Mn2Ga5 (P4/mbm): theory against experiment

Lattice constant a. In the lab it is 8.8 Å (κ, Hg5Mn2 type), 8.803 Å (Mn2Hg5 type) and 8.859 Å (293 K, diffraction). Calculations give 8.651 Å with DFT (PBEsol) and 8.8 Å with DFT (r2SCAN).

Lattice constant c. Measurements give 2.694 Å (Mn2Hg5 type), 2.709 Å (293 K, diffraction) and 2.69 Å (κ, Hg5Mn2 type). Calculations give 2.648 Å with DFT (PBEsol) and 2.693 Å with DFT (r2SCAN).

Net moment. Experiment gives 0.3871 μB (saturation moment per atom, magnetisation measurement). Calculations give 0.964 μB/atom with hybrid DFT (HSE06), 0.628 μB/atom with revTPSS, 0.539 μB/atom with DFT (LDA), 0.733 μB/atom with DFT (r2SCAN), 0.627 μB/atom with DFT (PBE), 0.636 μB/atom with BEEF-vdW, 0.569 μB/atom with DFT (PBEsol), 0.735 μB/atom with r2SCAN+rVV10 and 1.039 μB/atom with HISS.

Volume. Measurements give 15.19 Å³/atom (293 K, diffraction). Calculations give 14.16 Å³/atom with DFT (PBEsol), 14.94 Å³/atom with SevenNet-l3i5 (machine-learned potential), 14.85 Å³/atom with DFT (r2SCAN), 14.96 Å³/atom with DFT (PBE), 14.9 Å³/atom with SevenNet-0 (machine-learned potential), 14.9 Å³/atom with PET-OMat-S (machine-learned potential) and 15.03 Å³/atom with MACE-MPA-0 (machine-learned potential).